At the PET-MAD-S 1.6 (machine-learned potential) level, tetragonal Zn2BTaAs4 (I-4, no. 82) (remark: without LO-TO splitting) shows a highest-frequency Γ mode without LO–TO splitting of 545 cm^-1.
At the GGA-PBEsol level, B2 ruthenium aluminide (remark: without LO-TO splitting) shows a highest-frequency Γ mode without LO–TO splitting of 322 cm^-1.
At the GGA-PBE level, anatase-type tin dioxide (I4_1/amd, no. 141) (remark: without LO-TO splitting) shows a highest-frequency Γ mode without LO–TO splitting of 698 cm^-1. Measurements on SnO2 (rutile, P42/mnm) find a highest zone-centre phonon of 776 cm⁻¹ (single crystal, B2g, Raman).
At the PET-OMAD-S (machine-learned potential) level, cubic tungsten trioxide (Pm-3m, no. 221) (remark: without LO-TO splitting) shows a highest-frequency Γ mode without LO–TO splitting of 581 cm^-1.
According to r²SCAN+rVV10, tetragonal CaSe2 (I4/mmm, no. 139) (uniaxial strain ε = +3% along [001]) (remark: without LO-TO splitting) has a highest-frequency Γ mode without LO–TO splitting of 265 cm^-1.
According to EAM (force field), tetragonal Fe2PtNi (I4/mmm, no. 139) (remark: without LO-TO splitting) has a highest-frequency Γ mode without LO–TO splitting of 269 cm^-1.
According to GGA-PBE, rock-salt indium nitride (Fm-3m, no. 225) (pressure: 6 GPa) (remark: without LO-TO splitting) has a highest-frequency Γ mode without LO–TO splitting of 279 cm^-1. In the lab, InN (F-43m) shows a highest zone-centre phonon of 457 cm⁻¹ (film, Raman scattering).
According to vdW-DF2, body-centered tetragonal zinc oxide (uniaxial strain ε = -2.25% along [100]) (remark: without LO-TO splitting) has a highest-frequency Γ mode without LO–TO splitting of 541 cm^-1. Measurements on ZnO (P63mc) find a highest zone-centre phonon of 552 cm⁻¹ (the silent B1 mode, at 10 K, by inelastic neutron scattering, on a single crystal).
At the r²SCAN level, monoclinic Sn3Si2GeO12 (P2, no. 3) (pressure: 2.5 GPa) (remark: without LO-TO splitting) shows a highest-frequency Γ mode without LO–TO splitting of 1041 cm^-1.
According to CHGNet 0.3.0 (machine-learned potential), hexagonal molybdenum phosphide (P-6m2, no. 187) (shear strain of +3.38% between the [1-100] and [11-20] directions) (remark: without LO-TO splitting) has a highest-frequency Γ mode without LO–TO splitting of 270 cm^-1. Experiment gives unstrained MoP (P-6m2) a highest zone-centre phonon of 409 cm⁻¹ (single crystal, Raman at room temperature).
At the GGA-PBE level, SiSn (P63mc) (+1% biaxial strain in the (0001) plane) (remark: without LO-TO splitting) shows a highest-frequency Γ mode without LO–TO splitting of 332 cm^-1.
At the PBE+D3(BJ) level, Janus SnSSe (P3m1, no. 156) (ε_biax = -2.4% in the (0001) plane) (remark: without LO-TO splitting) shows a highest-frequency Γ mode without LO–TO splitting of 322 cm^-1.
According to MACE-MPA-0 (machine-learned potential), trigonal Cu2AlGaO4 (P-3m1, no. 164) (remark: without LO-TO splitting) has a highest-frequency Γ mode without LO–TO splitting of 724 cm^-1.
According to GGA-PBEsol, cubic YAu2Tl (Fm-3m, no. 225) (remark: without LO-TO splitting) has a highest-frequency Γ mode without LO–TO splitting of 132 cm^-1.
At the SevenNet-0 (machine-learned potential) level, orthorhombic SnGe2O6 (C222, no. 21) (remark: without LO-TO splitting) shows a highest-frequency Γ mode without LO–TO splitting of 964 cm^-1.
According to MACE-MPA-0 (machine-learned potential), monoclinic WNi3GeSi3 (Pm, no. 6) (remark: doubtful: it relaxed to a cell whose proportions differ from the given one's by over 8%; without LO-TO splitting) has a highest-frequency Γ mode without LO–TO splitting of 371 cm^-1.